cubic MoSTe in F$\bar{4}$3m, cubic / r2SCAN / volume per atom: 22.7 Å³/atom
InGaP2 in P3m1 / GFN1-xTB (tight binding) (remark: without LO-TO splitting) / highest-frequency Γ mode without LO–TO splitting: 341 1/cm [lab value: InGaP2 (alloy, F-43m): highest zone-centre phonon 372 cm⁻¹ (infrared transmission)]
orthorhombic TiWO$_5$ in Pmm2, orthorhombic / PBE / computed electronic band gap: 0.27 eV
Nb2S5 in Cmmm / LDA / electronic density of states near the Fermi level (within about 0.2 eV): 0.571 states/eV per atom / relative energy vs. the I4/mmm polymorph: -174.0 meV per atom
hcp silver in P6$_3$/mmc, hexagonal, biaxial ε$_∥$ = +3%, (0001) plane / r2SCAN (remark: doubtful) / strain-induced change in total energy: 15.90 meV per atom
tetragonal Pb$_2$HfSnO$_6$ in P4/mmm, tetragonal / r2SCAN / density: 9.696 g cm⁻³ / mean nearest-neighbour distance: 2.210 Å / a: 4.116 Å / c-axis length: 8.164 Å / mean distance d$_{avg}$ of the 6 nearest atoms from the Sn site: 2.045 Å
monoclinic In$_2$GaAl$_3$As$_6$ in Cm, monoclinic, biaxial ε$_∥$ = +2%, (010) plane / PBE / computed electronic band gap: 0.18 eV
ScFeGe in P-62m, on the lattice of ScRuGe / PBEsol / electronic density of states near the Fermi level (within about 0.2 eV): 0.603 states/eV per atom
hexagonal SbVS$_4$ in P6$_3$/mmc, hexagonal, ferromagnetic (0001) sheets with alternating magnetization / PBE+D3(BJ) / volume per atom: 19.4 Å³/atom
tetragonal Ba$_3$In$_2$O$_6$ in I4/mmm, tetragonal, uniaxial ε_[001] = +2.4%, ε$_⊥$ = 0 / PBE / strain-induced change in total energy: 4.322 meV per atom / applied uniaxial stress (σ > 0 for tension): 3.128 GPa
hexagonal Ag$_2$In in P6$_3$/mmc, hexagonal / LAK / electronic density of states near the Fermi level (within about 0.2 eV): 0.235 states/eV per atom
cubic KTaO$_3$ (KTO) in Pm$\bar{3}$m, cubic / PBE0 / computed electronic band gap: 4.17 eV [lab value: band gap 3.6 eV (n-type)]
orthorhombic KNa$_2$Cl$_3$ in Immm, orthorhombic / HSEsol / computed direct gap E$_g$,dir: 6.279 eV
WMoN2 in P3m1, +2% biaxial strain in the (10-10) plane / revPBE (remark: doubtful) / ⟨v$_F$⟩: 3.456 10⁵ m/s
SrCd2S3 in Cmmm / WC / formation energy from the elements: -0.93 eV per atom
rhombohedral Ga$_7$AlP$_2$As$_6$ in R3, rhombohedral, biaxial ε$_∥$ = -1.2%, (0001) plane / GFN1-xTB (tight binding) / strain-induced change in total energy: 2.460 meV per atom / average of the two in-plane principal stresses (tension taken as positive): -1.563 GPa
rhombohedral CeZr in R$\bar{3}$m, rhombohedral, +1.5% biaxial (0001) strain at constant perpendicular cell length / SevenNet-0 (machine-learned potential) / strain-induced change in total energy: 3.081 meV per atom / average of the two in-plane principal stresses (tension taken as positive): 1.306 GPa
trigonal ScMn$_2$Sb$_2$ in P$\bar{3}$m1, trigonal / PBEsol / magnetic moment: 0.00 μB per atom
GaAl2B3N6 in P3m1, +4.5% shear strain between [11-20] and [1-100] / r2SCAN (remark: doubtful) / CBM effective mass: 0.68 m_e
tetragonal SrNiSnH in P4/nmm, tetragonal / LDA / formation energy from the elements: -0.52 eV per atom
trigonal ZrCr$_2$N$_3$ in P$\bar{3}$m1, trigonal, constrained to the ZrTi$_2$N$_3$ lattice / PBEsol / magnetic moment: 0.84 μB per atom
rocksalt lead selenide / PBEsol / bulk modulus K: 54 GPa [lab value: bulk modulus 47.9 GPa (rock salt, 298 K, high-pressure neutron powder diffraction)]
orthorhombic Ru$_7$Rh in Amm2, orthorhombic / MACE-MPA-0 (machine-learned potential) / volume per atom: 13.9 Å³/atom
trigonal YAlN$_2$ in P3m1, trigonal, constrained to the InAlN$_2$ lattice / PBE / computed electronic band gap: 2.07 eV
monoclinic Si$_4$C in C2/m, monoclinic, P = 6 GPa / PBE / electronic density of states near the Fermi level (within about 0.2 eV): 0.084 states/eV per atom
monoclinic SiO$_2$ (silica) in C2, monoclinic, biaxial ε$_∥$ = -0.75%, (001) plane / PET-OMat-S+D3(BJ) (machine-learned potential) / volume per atom: 17.0 Å³/atom [lab value: unstrained SiO2 (P3221): volume 12.56 Å³/atom (diffraction)]
alpha-sodium cobalt oxide, uniaxially strained by +2% along [1$\bar{1}$00] / PBEsol (remark: doubtful) / m$_h$* (harmonic average over directions): 4.470 m_e
Cu3TeS3Cl in R3m, -2.4% biaxial strain in the (10-10) plane, other dimensions held / PBE / computed electronic band gap: 0.78 eV
orthorhombic C$_3$Si$_7$ in Imm2, orthorhombic / PBEsol / density: 2.868 g cm⁻³ / mean nearest-neighbour distance: 1.999 Å / a: 3.210 Å / b: 17.04 Å / c-axis length: 4.925 Å / mean distance d$_{avg}$ of the 4 nearest atoms from the C site: 1.937 Å
Ga5P2As2Sb in I-4m2 / PBE / CBM effective mass: 0.05 m_e
orthorhombic Ag$_7$In$_5$ in Imm2, orthorhombic / PBEsol / d$_{max}$ from Ag to its first coordination shell: 3.144 Å
orthorhombic LiCuBr$_2$ in Pmn2$_1$, orthorhombic / PBEsol / density: 4.151 g cm⁻³ / mean nearest-neighbour distance: 2.442 Å / a: 4.025 Å / b: 6.960 Å / c-axis length: 6.578 Å / mean distance d$_{avg}$ of the 4 nearest atoms from the Br site: 2.465 Å